Calculated properties

crystal, symmetry, system, functional, remark, result, observed
orthorhombic ZnGeN2, Pna21, -, HSE, -, calculated E_gap 3.26 eV, "band gap 3.3 eV (orthorhombic, direct)"
tetragonal Pt2NCl, "P-4m2, tetragonal", -, MACE-MPA-0 (machine-learned potential), -, B0 97 GPa, -
orthorhombic perovskite barium metatitanate, -, -, SevenNet-0 (machine-learned potential), -, average volume per atom 13.6 Å³ per atom, volume 12.85 Å³/atom (diffraction)
tetragonal SnZnS2, "P4/mmm, tetragonal", -, vdW-DF-C09, -, average volume per atom 20.2 Å³ per atom, -
FePtB2, Imma, -, PET-OMat-S (machine-learned potential), -, E_form -0.08 eV per atom, -
L12 CoPd3, -, P = 4 GPa, r²SCAN, -, magnetic moment 0.83 Bohr magnetons per atom, "CoPd3 (phase not stated) at ambient pressure: saturation moment per atom 0.85 μB (extrapolated to 0 K and infinite field, magnetic induction)"
WRu3O8, C2/m, -1.5% biaxial strain in the (010) plane, GGA-PBEsol, -, DOS within ~0.4 eV of EF 0.588 states/eV per atom; energy relative to the unstrained structure 4.533 meV/atom; direction-averaged in-plane stress σip (positive for tension) -2.961 GPa, -
monoclinic Pt3Zn3Sn2, "Pm, monoclinic", -, SevenNet-0 (machine-learned potential), -, shear modulus (VRH average) 18.10 GPa; Hill Young's modulus EH 50.38 GPa, -
diantimony tritelluride, -, freestanding sheet, DFT-LDA, -, cell parameter a 4.189 angstrom; average nearest-neighbor distance 2.983 angstrom; geometric thickness (center to center of the outermost atoms) 7.291 angstrom, -
MnNi3Ge2O8, Pmc21, -, PBE+U, -, maximum spin magnetic moment on a single atom 4.620 μB, -
Fe3Co2, I4/mmm, +2.25% biaxial strain in the (001) plane, GGA-PBEsol, -, direction-averaged in-plane stress σip (positive for tension) 6.326 GPa, -
rock salt scandium(III) nitride, -, -, GGA-PBE, -, average volume per atom 11.5 Å³ per atom, volume 11.46 Å³/atom (diffraction)
tetragonal lithium indate, "I41/amd, tetragonal", [001] axis strained uniaxially by -2%, HSE06@PBE, -, calculated direct band gap 4.107 eV, -
tetragonal ordered Hf0.25Zr0.5Ti0.25O2, "P-4m2, tetragonal", -, PW91, -, calculated direct band gap 2.310 eV, -
Pt8GeSi7, Pm, +3% shear strain between [100] and [001], GGA-PBE, -, DOS within ~0.4 eV of EF 0.255 states/eV per atom, -
rock salt rubidium hydride, -, -3% (001) biaxial strain, GGA-PBE, -, average electron effective mass 0.47 m₀, -
monoclinic NbV3O8, "P2/m, monoclinic", "[100], [010] shear strain component = +2.4%", GGA-PBEsol, -, magnetic moment 0.33 Bohr magnetons per atom, -
tetragonal Ca2PbHf3O9, "P4/mmm, tetragonal", -, r²SCAN, -, calculated E_gap 3.23 eV, -
rock salt stannous sulfide, -, -, MACE-MPA-0 (machine-learned potential), -, average volume per atom 25.1 Å³ per atom, volume 24.39 Å³/atom (diffraction)
TaPtS3Se, -, "freestanding sheet, ε_biax = -2% in plane", MACE-MPA-0 (machine-learned potential), -, energy relative to the unstrained structure 10.09 meV/atom; mean in-plane stress (σxx + σyy)/2 (negative in compression) -2.413 N/m, -
monoclinic InB3N2P2, "P21/m, monoclinic", -, PET-MAD-S 1.6+D3(BJ) (machine-learned potential), -, average volume per atom 14.0 Å³ per atom, -
cubic elemental ruthenium, "Im-3m, cubic", -, GGA-PBE, -, average volume per atom 14.4 Å³ per atom, Ru (P63/mmc): volume 13.55 Å³/atom (diffraction)
tetragonal ordered Ba0.5Sr0.5HfO3, "P4/mmm, tetragonal", -, r²SCAN, -, Debye characteristic temperature from elastic data 507.6 K, -
cubic ordered Ge2.5Si0.5N4, "F-43m, cubic", "under uniaxial strain of +4.5% in the [111] direction, other dimensions fixed", GGA-PBEsol, doubtful, harmonic mean of the directional hole effective masses 1.070 m₀, -
rhombohedral indium(II) telluride, "R3m, rhombohedral", -, r2SCAN+D3(BJ), -, frequency of the lowest Γ-point optical mode (negative values denote imaginary frequencies) 34.53 cm-1, -
La2TiNiO6, Fm-3m, -, GGA-PBEsol, -, calculated E_gap 0.72 eV, -
RuGeO4, Cmmm, -, SevenNet-l3i5 (machine-learned potential), without LO-TO splitting, highest Γ-point phonon frequency 699 cm-1, -
monoclinic IrCu2Al6, "P2/m, monoclinic", P = 16 GPa, GGA-PBEsol, -, DOS within ~0.2 eV of EF 0.296 states/eV per atom, -
Ge3Si3N8, R3, +1.5% uniaxial strain along [0001], HSE06@PBE, -, calculated direct band gap 4.573 eV, -
rhombohedral Zr4GeO10, "R-3m, rhombohedral", -, r²SCAN, doubtful: it includes the strain energy of another functional's geometry, E_form -3.14 eV per atom, -
orthorhombic ordered Si0.5Ge0.5, "Pmma, orthorhombic", -2.4% (100) biaxial strain, GFN1-xTB (tight binding), -, energy relative to the unstrained structure 12.30 meV/atom; direction-averaged in-plane stress σip (positive for tension) -3.471 GPa, -
monoclinic SnWS2Se2, "P2/m, monoclinic", -, r2SCAN+rVV10, -, DOS within ~0.2 eV of EF 0.353 states/eV per atom, -